GaTlO2 (Ima2, orthorhombic) by r²SCAN => r2SCAN-BTE κl ∥ a at 300 K 1.62 W/m·K, lattice thermal conductivity along the b axis at 300 K (BTE, r2SCAN) 1.66 W/m·K, κL along c at 300 K (r2SCAN-BTE) 1.71 W/m·K, MFP below which phonons contribute 50% of κ_lat at 300 K (r²SCAN, BTE) 2.6 nm, direction-averaged phonon thermal conductivity of the isotopically pure crystal at 300 K from the Boltzmann transport equation with r2SCAN 1.67 W/m·K, four-phonon scattering rate of heat-carrying phonons normalized to their total rate at 300 K (Boltzmann equation, r2SCAN functional) 23.5 %
RbInO2 (R-3m) by r²SCAN => r2SCAN-BTE κl ∥ a at 300 K 9.25 W/m·K, lattice thermal conductivity along the b axis at 300 K (BTE, r2SCAN) 9.25 W/m·K, κL along c at 300 K (r2SCAN-BTE) 5.77 W/m·K, MFP below which phonons contribute 50% of κ_lat at 300 K (r²SCAN, BTE) 17.8 nm, direction-averaged phonon thermal conductivity of the isotopically pure crystal at 300 K from the Boltzmann transport equation with r2SCAN 8.15 W/m·K, four-phonon scattering rate of heat-carrying phonons normalized to their total rate at 300 K (Boltzmann equation, r2SCAN functional) 10.8 %
Ag2GaAlTe4 (I-4) by r2SCAN+rVV10 => r2SCAN-BTE κl ∥ a at 300 K 1.60 W/m·K, lattice thermal conductivity along the b axis at 300 K (BTE, r2SCAN) 1.60 W/m·K, κL along c at 300 K (r2SCAN-BTE) 1.45 W/m·K, MFP below which phonons contribute 50% of κ_lat at 300 K (r²SCAN, BTE) 51.6 nm, direction-averaged phonon thermal conductivity of the isotopically pure crystal at 300 K from the Boltzmann transport equation with r2SCAN 1.56 W/m·K, four-phonon scattering rate of heat-carrying phonons normalized to their total rate at 300 K (Boltzmann equation, r2SCAN functional) 26.9 %
SnGa2Te (I-42d, tetragonal) by r2SCAN+rVV10 => r2SCAN-BTE κl ∥ a at 300 K 9.71 W/m·K, lattice thermal conductivity along the b axis at 300 K (BTE, r2SCAN) 9.71 W/m·K, κL along c at 300 K (r2SCAN-BTE) 8.45 W/m·K, MFP below which phonons contribute 50% of κ_lat at 300 K (r²SCAN, BTE) 146.1 nm, direction-averaged phonon thermal conductivity of the isotopically pure crystal at 300 K from the Boltzmann transport equation with r2SCAN 9.45 W/m·K, four-phonon scattering rate of heat-carrying phonons normalized to their total rate at 300 K (Boltzmann equation, r2SCAN functional) 13.5 %
In3SbSe6 (P-1, triclinic) by r2SCAN+rVV10 => r2SCAN-BTE κl ∥ a at 300 K 1.24 W/m·K, lattice thermal conductivity along the b axis at 300 K (BTE, r2SCAN) 0.56 W/m·K, κL along c at 300 K (r2SCAN-BTE) 0.44 W/m·K, MFP below which phonons contribute 50% of κ_lat at 300 K (r²SCAN, BTE) 8.0 nm, direction-averaged phonon thermal conductivity of the isotopically pure crystal at 300 K from the Boltzmann transport equation with r2SCAN 0.73 W/m·K, four-phonon scattering rate of heat-carrying phonons normalized to their total rate at 300 K (Boltzmann equation, r2SCAN functional) 14.0 %
pseudobrookite-type dialuminium titanium pentaoxide by r²SCAN => r2SCAN-BTE κl ∥ a at 300 K 11.51 W/m·K, lattice thermal conductivity along the b axis at 300 K (BTE, r2SCAN) 13.25 W/m·K, κL along c at 300 K (r2SCAN-BTE) 12.41 W/m·K, MFP below which phonons contribute 50% of κ_lat at 300 K (r²SCAN, BTE) 89.3 nm, direction-averaged phonon thermal conductivity of the isotopically pure crystal at 300 K from the Boltzmann transport equation with r2SCAN 12.42 W/m·K, four-phonon scattering rate of heat-carrying phonons normalized to their total rate at 300 K (Boltzmann equation, r2SCAN functional) 8.6 % [experimental value: thermal conductivity 2 W/(m K) (tialite, ceramic, sintered at 1500 C, density only 2.9-3.0 g/cm3), thermal conductivity 2 W/(m K) (orthorhombic, ceramic, 293 K)]
SrAs2O6 (P6_3/mcm, hexagonal) by r2SCAN+rVV10 => r2SCAN-BTE κl ∥ a at 300 K 19.21 W/m·K, lattice thermal conductivity along the b axis at 300 K (BTE, r2SCAN) 19.21 W/m·K, κL along c at 300 K (r2SCAN-BTE) 8.64 W/m·K, MFP below which phonons contribute 50% of κ_lat at 300 K (r²SCAN, BTE) 39.5 nm, direction-averaged phonon thermal conductivity of the isotopically pure crystal at 300 K from the Boltzmann transport equation with r2SCAN 15.75 W/m·K, four-phonon scattering rate of heat-carrying phonons normalized to their total rate at 300 K (Boltzmann equation, r2SCAN functional) 2.9 %
chalcopyrite silver aluminum ditelluride by r2SCAN+rVV10 => r2SCAN-BTE κl ∥ a at 300 K 1.58 W/m·K, lattice thermal conductivity along the b axis at 300 K (BTE, r2SCAN) 1.58 W/m·K, κL along c at 300 K (r2SCAN-BTE) 1.43 W/m·K, MFP below which phonons contribute 50% of κ_lat at 300 K (r²SCAN, BTE) 48.0 nm, direction-averaged phonon thermal conductivity of the isotopically pure crystal at 300 K from the Boltzmann transport equation with r2SCAN 1.53 W/m·K, relative weight of four-phonon processes in the scattering of heat-conducting phonons at 300 K from r2SCAN with van der Waals interactions 26 %
NbI2Br2 (Immm, orthorhombic) by r2SCAN+rVV10 => r2SCAN-BTE κl ∥ a at 300 K 2.62 W/m·K, lattice thermal conductivity along the b axis at 300 K (BTE, r2SCAN) 0.66 W/m·K, κL along c at 300 K (r2SCAN-BTE) 0.48 W/m·K, MFP below which phonons contribute 50% of κ_lat at 300 K (r²SCAN, BTE) 12.3 nm, direction-averaged phonon thermal conductivity of the isotopically pure crystal at 300 K from the Boltzmann transport equation with r2SCAN 1.26 W/m·K, four-phonon scattering rate of heat-carrying phonons normalized to their total rate at 300 K (Boltzmann equation, r2SCAN functional) 21.5 %
RhLaSe3 (Pnma, orthorhombic) by r2SCAN+rVV10 => r2SCAN-BTE κl ∥ a at 300 K 2.88 W/m·K, lattice thermal conductivity along the b axis at 300 K (BTE, r2SCAN) 7.44 W/m·K, κL along c at 300 K (r2SCAN-BTE) 2.19 W/m·K, MFP below which phonons contribute 50% of κ_lat at 300 K (r²SCAN, BTE) 25.5 nm, direction-averaged phonon thermal conductivity of the isotopically pure crystal at 300 K from the Boltzmann transport equation with r2SCAN 4.26 W/m·K, four-phonon scattering rate of heat-carrying phonons normalized to their total rate at 300 K (Boltzmann equation, r2SCAN functional) 6.6 %
SrGe2O5 (Cmce, orthorhombic) by r²SCAN => r2SCAN-BTE κl ∥ a at 300 K 4.74 W/m·K, lattice thermal conductivity along the b axis at 300 K (BTE, r2SCAN) 2.75 W/m·K, κL along c at 300 K (r2SCAN-BTE) 1.71 W/m·K, MFP below which phonons contribute 50% of κ_lat at 300 K (r²SCAN, BTE) 7.6 nm, direction-averaged phonon thermal conductivity of the isotopically pure crystal at 300 K from the Boltzmann transport equation with r2SCAN 3.09 W/m·K, four-phonon scattering rate of heat-carrying phonons normalized to their total rate at 300 K (Boltzmann equation, r2SCAN functional) 15.5 %
Hg2GeSiP4 (I-4, tetragonal) by r²SCAN => r2SCAN-BTE κl ∥ a at 300 K 2.74 W/m·K, lattice thermal conductivity along the b axis at 300 K (BTE, r2SCAN) 2.74 W/m·K, κL along c at 300 K (r2SCAN-BTE) 2.37 W/m·K, MFP below which phonons contribute 50% of κ_lat at 300 K (r²SCAN, BTE) 80.2 nm, direction-averaged phonon thermal conductivity of the isotopically pure crystal at 300 K from the Boltzmann transport equation with r2SCAN 2.67 W/m·K, four-phonon scattering rate of heat-carrying phonons normalized to their total rate at 300 K (Boltzmann equation, r2SCAN functional) 26.5 %
ordered Mg0.5Cd0.5Se (P-4m2, tetragonal) by r2SCAN+rVV10 => r2SCAN-BTE κl ∥ a at 300 K 7.21 W/m·K, lattice thermal conductivity along the b axis at 300 K (BTE, r2SCAN) 7.21 W/m·K, κL along c at 300 K (r2SCAN-BTE) 6.02 W/m·K, MFP below which phonons contribute 50% of κ_lat at 300 K (r²SCAN, BTE) 72.2 nm, direction-averaged phonon thermal conductivity of the isotopically pure crystal at 300 K from the Boltzmann transport equation with r2SCAN 7.03 W/m·K, four-phonon scattering rate of heat-carrying phonons normalized to their total rate at 300 K (Boltzmann equation, r2SCAN functional) 21.3 %
TaOsSb (F-43m) by r²SCAN => r2SCAN-BTE κl ∥ a at 300 K 26.13 W/m·K, lattice thermal conductivity along the b axis at 300 K (BTE, r2SCAN) 26.13 W/m·K, κL along c at 300 K (r2SCAN-BTE) 26.13 W/m·K, MFP below which phonons contribute 50% of κ_lat at 300 K (r²SCAN, BTE) 65.4 nm, direction-averaged phonon thermal conductivity of the isotopically pure crystal at 300 K from the Boltzmann transport equation with r2SCAN 26.50 W/m·K, four-phonon scattering rate of heat-carrying phonons normalized to their total rate at 300 K (Boltzmann equation, r2SCAN functional) 4.5 %
Y3InS6 (Pnnm) by r²SCAN => r2SCAN-BTE κl ∥ a at 300 K 1.03 W/m·K, lattice thermal conductivity along the b axis at 300 K (BTE, r2SCAN) 1.12 W/m·K, κL along c at 300 K (r2SCAN-BTE) 2.67 W/m·K, MFP below which phonons contribute 50% of κ_lat at 300 K (r²SCAN, BTE) 7.7 nm, direction-averaged phonon thermal conductivity of the isotopically pure crystal at 300 K from the Boltzmann transport equation with r2SCAN 1.61 W/m·K, four-phonon scattering rate of heat-carrying phonons normalized to their total rate at 300 K (Boltzmann equation, r2SCAN functional) 9.6 %
ordered CaSe0.25S0.75 (Pm-3m, cubic) by r²SCAN => r2SCAN-BTE κl ∥ a at 300 K 14.45 W/m·K, lattice thermal conductivity along the b axis at 300 K (BTE, r2SCAN) 14.45 W/m·K, κL along c at 300 K (r2SCAN-BTE) 14.45 W/m·K, MFP below which phonons contribute 50% of κ_lat at 300 K (r²SCAN, BTE) 39.1 nm, direction-averaged phonon thermal conductivity of the isotopically pure crystal at 300 K from the Boltzmann transport equation with r2SCAN 15.09 W/m·K, four-phonon scattering rate of heat-carrying phonons normalized to their total rate at 300 K (Boltzmann equation, r2SCAN functional) 12.0 %
scheelite-type calcium molybdenum oxide (I4_1/a, tetragonal) by r²SCAN => r2SCAN-BTE κl ∥ a at 300 K 3.58 W/m·K, lattice thermal conductivity along the b axis at 300 K (BTE, r2SCAN) 3.58 W/m·K, κL along c at 300 K (r2SCAN-BTE) 3.29 W/m·K, MFP below which phonons contribute 50% of κ_lat at 300 K (r²SCAN, BTE) 12.4 nm, direction-averaged phonon thermal conductivity of the isotopically pure crystal at 300 K from the Boltzmann transport equation with r2SCAN 3.52 W/m·K, four-phonon scattering rate of heat-carrying phonons normalized to their total rate at 300 K (Boltzmann equation, r2SCAN functional) 5.8 % [experimental value: thermal conductivity 3.95 W/(m K) (in the basal plane, 295 K, quoted from Flournoy and Brixner 1965), thermal conductivity 3.8 W/(m K) (tetragonal, along c, 300 K)]
AlCu2BSe4 (I-4, tetragonal) by r2SCAN+rVV10 => r2SCAN-BTE κl ∥ a at 300 K 5.38 W/m·K, lattice thermal conductivity along the b axis at 300 K (BTE, r2SCAN) 5.38 W/m·K, κL along c at 300 K (r2SCAN-BTE) 5.74 W/m·K, MFP below which phonons contribute 50% of κ_lat at 300 K (r²SCAN, BTE) 114.2 nm, direction-averaged phonon thermal conductivity of the isotopically pure crystal at 300 K from the Boltzmann transport equation with r2SCAN 5.60 W/m·K, four-phonon scattering rate of heat-carrying phonons normalized to their total rate at 300 K (Boltzmann equation, r2SCAN functional) 9.9 %
ullmannite-type IrBiS by r2SCAN+rVV10 => r2SCAN-BTE κl ∥ a at 300 K 18.72 W/m·K, lattice thermal conductivity along the b axis at 300 K (BTE, r2SCAN) 18.72 W/m·K, κL along c at 300 K (r2SCAN-BTE) 18.72 W/m·K, MFP below which phonons contribute 50% of κ_lat at 300 K (r²SCAN, BTE) 175.6 nm, direction-averaged phonon thermal conductivity of the isotopically pure crystal at 300 K from the Boltzmann transport equation with r2SCAN 18.85 W/m·K, four-phonon scattering rate of heat-carrying phonons normalized to their total rate at 300 K (Boltzmann equation, r2SCAN functional) 5.4 %
ordered Cd0.8Zn0.2Te (R3m, rhombohedral) by r2SCAN+rVV10 => r2SCAN-BTE κl ∥ a at 300 K 3.72 W/m·K, lattice thermal conductivity along the b axis at 300 K (BTE, r2SCAN) 3.72 W/m·K, κL along c at 300 K (r2SCAN-BTE) 3.54 W/m·K, MFP below which phonons contribute 50% of κ_lat at 300 K (r²SCAN, BTE) 102.9 nm, direction-averaged phonon thermal conductivity of the isotopically pure crystal at 300 K from the Boltzmann transport equation with r2SCAN 3.71 W/m·K, four-phonon scattering rate of heat-carrying phonons normalized to their total rate at 300 K (Boltzmann equation, r2SCAN functional) 28.5 %
CrDy3O6 (R-3, rhombohedral) by r²SCAN (remark: without scattering by spins) => r2SCAN-BTE κl ∥ a at 300 K 12.95 W/m·K, lattice thermal conductivity along the b axis at 300 K (BTE, r2SCAN) 12.95 W/m·K, κL along c at 300 K (r2SCAN-BTE) 10.43 W/m·K, direction-averaged phonon thermal conductivity of the isotopically pure crystal at 300 K from the Boltzmann transport equation with r2SCAN 12.15 W/m·K, LTC in the direction of easiest heat flow at 300 K from the phonon Boltzmann equation at the r2SCAN level 12.95 W/m·K
ZnCdGe2P4 (I-4, tetragonal) by r2SCAN+rVV10 => r2SCAN-BTE κl ∥ a at 300 K 20.34 W/m·K, lattice thermal conductivity along the b axis at 300 K (BTE, r2SCAN) 20.34 W/m·K, κL along c at 300 K (r2SCAN-BTE) 19.62 W/m·K, MFP below which phonons contribute 50% of κ_lat at 300 K (r²SCAN, BTE) 371.0 nm, direction-averaged phonon thermal conductivity of the isotopically pure crystal at 300 K from the Boltzmann transport equation with r2SCAN 21.37 W/m·K, four-phonon scattering rate of heat-carrying phonons normalized to their total rate at 300 K (Boltzmann equation, r2SCAN functional) 10.0 %
ilmenite-type NaNbO3 (R-3) by r²SCAN => r2SCAN-BTE κl ∥ a at 300 K 6.10 W/m·K, lattice thermal conductivity along the b axis at 300 K (BTE, r2SCAN) 6.10 W/m·K, κL along c at 300 K (r2SCAN-BTE) 2.85 W/m·K, MFP below which phonons contribute 50% of κ_lat at 300 K (r²SCAN, BTE) 22.7 nm, direction-averaged phonon thermal conductivity of the isotopically pure crystal at 300 K from the Boltzmann transport equation with r2SCAN 5.02 W/m·K, four-phonon scattering rate of heat-carrying phonons normalized to their total rate at 300 K (Boltzmann equation, r2SCAN functional) 6.8 %
Mg2SrSb2 (P-3m1, trigonal) by r2SCAN+rVV10 => r2SCAN-BTE κl ∥ a at 300 K 8.27 W/m·K, lattice thermal conductivity along the b axis at 300 K (BTE, r2SCAN) 8.27 W/m·K, κL along c at 300 K (r2SCAN-BTE) 7.79 W/m·K, MFP below which phonons contribute 50% of κ_lat at 300 K (r²SCAN, BTE) 46.0 nm, direction-averaged phonon thermal conductivity of the isotopically pure crystal at 300 K from the Boltzmann transport equation with r2SCAN 8.26 W/m·K, four-phonon scattering rate of heat-carrying phonons normalized to their total rate at 300 K (Boltzmann equation, r2SCAN functional) 11.0 %